Computed values

Within HSE06, Zn2GaO2N in P6_3mc is found to have a calculated bandgap of 2.50 eV.
HgIn2S4 in Fd-3m was studied in r2SCAN+rVV10, where its calculated bandgap equals 0.97 eV. In experiments on HgIn2S4 (Fd-3m), the band gap is 2.0 eV (spinel).
AgC6F5 in Cmcm was studied in HSE06, where its calculated bandgap equals 4.00 eV.
Within HSE06, LiAlGeSe4 in I-4 is found to have a calculated bandgap of 2.78 eV.
Within r2SCAN, TmRuP in P-62m (remark: 4f levels left out) is found to have a calculated bandgap of 0.00 eV.
CuAu-I ordered InGaAs2 in P-4m2 was studied in DD-RSH-CAM with spin-orbit coupling, where its calculated bandgap equals 0.60 eV. Measurements on Ga0.5In0.5As (alloy, F-43m) find a band gap of 0.81 eV.
Within r2SCAN, Y2Ga7 in P-3m1 is found to have a calculated bandgap of 0.00 eV.
Within G0W0 with spin-orbit coupling, As2TeSe2 in C2/m is found to have a calculated bandgap of 0.97 eV. In the lab, As2TeSe2 (amorphous) shows an optical gap of 1.0 eV (298 K, photon energy where absorption coefficient is about 8 cm-1, optical transmission).
Within r2SCAN, ZrSnSe4 in P2/m is found to have a calculated bandgap of 0.00 eV.
Within HSE06, InNbTeO5(TeO3) in Pca2_1 is found to have a calculated bandgap of 3.97 eV.
Within r2SCAN+rVV10, zinc-blende GaSb in F-43m (spin-unpolarized) is found to have a calculated bandgap of 0.48 eV. Experimentally, GaSb (zinc blende, F-43m) has a band gap of 0.81 eV (0 K, temperature-dependent photoluminescence).
Cd3ClF5 in R-3m was studied in HSE06, where its calculated bandgap equals 3.87 eV.
PbS in Cmcm was studied in HSE06+D3, where its calculated bandgap equals 1.52 eV. Experimentally, PbS (phase not stated) has a band gap of 0.41 eV (bulk crystal).
Within r2SCAN, LaY31Ag32 in Im-3m is found to have a calculated bandgap of 0.00 eV.
Li3HoP2 in P-3m1 was studied in HSE06 (remark: 4f levels left out), where its calculated bandgap equals 0.77 eV.
Within DD-r2SCANH with spin-orbit coupling, Y2OS2 in P2_1/c is found to have a calculated bandgap of 4.06 eV.
Pa15SbN16 in Im-3m was studied in PBEsol, where its calculated bandgap equals 0.00 eV.
Y2Ag7 in Cmcm was studied in r2SCAN, where its calculated bandgap equals 0.00 eV.
Within HSE06, In31RuTe16S32 in Cm is found to have a calculated bandgap of 1.59 eV.
Within HSE06, Na2ReBr6 in R-3 is found to have a calculated bandgap of 2.76 eV.
ZnAlSbTe in R3m (start: r²SCAN) was studied in GW (G₀W₀@r2SCAN), where its calculated bandgap equals 2.28 eV.
Na2HgO2 in I4/mmm was studied in r2SCAN+rVV10, where its calculated bandgap equals 2.00 eV.
InS in P6_3/mmc was studied in HSE06, where its calculated bandgap equals 1.60 eV. As measured, InS (orthorhombic, Pnnm) has a band gap of 1.9 eV.
delafossite CuAlO2 in R-3m was studied in HSE06, where its calculated bandgap equals 3.52 eV.
In2SnTe in I-42d was studied in vdW-DF3-opt2, where its calculated bandgap equals 0.00 eV.
CaHf4N6 in Cmcm was studied in HSE06, where its calculated bandgap equals 1.54 eV.
Ca5Ni17Ge8 in Amm2 was studied in HSE06, where its calculated bandgap equals 0.00 eV.
Tl3V5O14 in P31m was studied in HSE06, where its calculated bandgap equals 2.92 eV.
Ag7PbCr8Hf8S32 in Fmm2 was studied in r2SCAN, where its calculated bandgap equals 0.00 eV.
In3AlO6 in R-3 was studied in HSE06, where its calculated bandgap equals 3.34 eV.
La2MgTiO6 in P2_1/c was studied in HSE06, where its calculated bandgap equals 4.94 eV.
Within HSE06+D3, Mg2NbN3 in Cmcm is found to have a calculated bandgap of 2.71 eV.